First-principles data

HSE06 gives Ca₂GeO₆Si (Fm3̄m, #225) a calculated smallest valence-to-conduction band gap at the same k-point of 4.066 eV.

SevenNet-l3i5 (machine-learned potential) gives In4Br3Cl (Cm) a volume of 33.9 A^3/atom.

r2SCAN+SOC gives CoNiZn₂ (P4/mmm, #123) an average DOS within approximately ±0.2 eV of the Fermi level of 0.562 states/eV per atom.

PBEsol gives AuGaNi₂ (P4/mmm, #123) (-1.2% isotropic strain within the (001) plane) an average DOS within approximately ±0.2 eV of the Fermi level of 0.485 states/eV per atom, an average Fermi velocity of 1.986 10⁵ m/s, an E_strain of 2.331 meV per atom and an average of the two in-plane principal stresses (tension taken as positive) of -2.442 GPa.

PBEsol gives BeS₂Zn (P4̄m2, #115) (at 3 GPa) a volume of 16.0 A^3/atom.

PET-MAD-S 1.6 (machine-learned potential) predicts that AlSb₃Zr₂ (P4̄m2, #115) has a lowest Γ-point phonon frequency excluding acoustic modes (imaginary reported as negative) of 74.04 cm^-1.

r2SCAN gives Al₅CoY (P4/mmm, #123) (+3% [100] uniaxial strain, lateral dimensions fixed) an average DOS within approximately ±0.2 eV of the Fermi level of 0.265 states/eV per atom, an E_strain of 9.622 meV per atom and a uniaxial stress (+ tensile, − compressive) of 5.938 GPa.

r2SCAN predicts that InKO₆Si₂ (C2/c, #15) has a relative permittivity εr (electronic contribution, averaged over directions) of 2.927 and a zero-frequency electronic refractive index (directional average) of 1.711.

PBEsol predicts that Al₃AsPSb (Imm2, #44) has a formation enthalpy of -0.34 eV/atom.

r2SCAN predicts that As₂BaNa₂Sr (P4̄m2, #115) has a formation enthalpy of -1.03 eV/atom.

HISS predicts that Ge₃MgS₂Se₂ (R3̄m, #166) has a calculated Eg of 0.95 eV.

PBEsol+DMFT predicts that NiSc (Pm3̄m, #221) has a largest long-lived d-shell local moment in the paramagnetic state of 0.073 μB, a maximum equal-time d-shell moment of 1.007 μB and a quasiparticle mass enhancement 1/Z of 1.160.

HSE06 predicts that L12 Pd₃Sn (+0.75% isotropic strain within the (111) plane) has an E_strain of 2.069 meV per atom and an average of the two in-plane principal stresses (tension taken as positive) of 2.158 GPa.

AM05 predicts that AlRbSi (P6̄m2, #187) has a hole effective mass mh* harmonically averaged over directions of 0.248 m_0, a Hill shear modulus of 23.08 GPa, a Hill-averaged Young's modulus of 56.38 GPa, an elastic stiffness c11 of 102.2 GPa and an elastic stiffness c12 of 32.51 GPa.

HSE06 gives Al₂La₂S₃Se (Pm, #6) a calculated Eg of 1.27 eV.

PBEsol predicts that InNSc₂Y (P4/mmm, #123) (remark: without LO-TO splitting) has a highest-frequency Γ mode without LO–TO splitting of 481 cm^-1.

PBEsol predicts that ordered Rb₀.₈K₀.₂H (R3̄m, #166) (cell parameters taken from Cs₄KH₅) has a low-frequency dielectric constant of 11.6.

PBEsol predicts that CdC2N2Se2 (C2/c) (remark: without LO-TO splitting) has a highest-frequency Γ mode without LO–TO splitting of 2032 cm^-1.

rVV10 predicts that INTi (P4/nmm, #129) has a formation enthalpy of -1.19 eV/atom.

rSCAN gives GaBNSb (P3m1) (+3.6% biaxial strain in the (0001) plane) an average DOS within approximately ±0.2 eV of the Fermi level of 0.129 states/eV per atom.

SevenNet-0 (machine-learned potential) gives Ge3Si5 (I-42m) a formation enthalpy of -0.01 eV/atom.

PET-OMAD-S (machine-learned potential) predicts that As₂In₅P₂Sb (Cm, #8) (+1.6% [100] uniaxial strain, lateral dimensions fixed) (remark: without LO-TO splitting) has a highest-frequency Γ mode without LO–TO splitting of 303 cm^-1.

PBEsol predicts that Ba4SeTe3 (Pmmm) (at 3 GPa) (remark: without LO-TO splitting) has a highest-frequency Γ mode without LO–TO splitting of 132 cm^-1.

PBEsol predicts that Co₂MnSn (Fm3̄m, #225) (under biaxial strain of +3% in the (001) plane, other dimensions fixed) has an average DOS within approximately ±0.2 eV of the Fermi level of 0.386 states/eV per atom, an average Fermi velocity of 4.829 10⁵ m/s, an electron spin polarization in an energy window around EF of 66.37 %, a highest spin magnetic moment among all atomic sites of 3.242 μB, an E_strain of 27.72 meV per atom and an average of the two in-plane principal stresses (tension taken as positive) of 10.72 GPa. In experiments on unstrained Co2MnSn (L2_1, Fm-3m), the ordered moment is 3.6 μB (for Mn).

PBEsol gives ordered YW₀.₅Mo₀.₅ (P4mm, #99) an average DOS within approximately ±0.2 eV of the Fermi level of 0.939 states/eV per atom, an average Fermi velocity of 3.371 10⁵ m/s, a Hill shear modulus of 42.49 GPa, a Hill-averaged Young's modulus of 108.9 GPa, an elastic stiffness c11 of 208.0 GPa and an elastic stiffness c12 of 48.31 GPa.

DD-r2SCANH predicts that B1 BaO has a calculated smallest valence-to-conduction band gap at the same k-point of 4.181 eV. In the lab, it shows a smallest direct gap of 3.98 eV (NaCl type, single crystal, 2 K, direct gap at X point).

DD-r2SCANH predicts that CF-type Al₂CaO₄ has a calculated Eg of 8.43 eV.

RS-DDH+SOC predicts that BiI₆Rh (C2, #5) has a calculated Eg of 1.89 eV.

r2SCAN gives CdHg₅Te₆ (P3m1, #156) (uniaxial [0001] strain of +1.6%) an average lateral strain of -0.444 %.

rMS-RPBEl gives hexagonal diamond Si (P63/mmc) a calculated Eg of 0.73 eV. As measured, it has a band gap of 1.2 eV (4-layer polytype, optical transmission).

HSE06 gives Ag₂CoInPd (P3m1, #156) (+2.4% isotropic strain within the (0001) plane) an average DOS within approximately ±0.2 eV of the Fermi level of 0.362 states/eV per atom, an electron spin polarization in an energy window around EF of -14.10 %, a highest spin magnetic moment among all atomic sites of 2.115 μB, an E_strain of 7.612 meV per atom and an average of the two in-plane principal stresses (tension taken as positive) of 2.793 GPa.

PBEsol predicts that Ge5SiN8 (F-43m) (+1.5% biaxial strain in the (111) plane, other dimensions held) has an E_strain of 8.495 meV per atom and an average of the two in-plane principal stresses (tension taken as positive) of 9.050 GPa.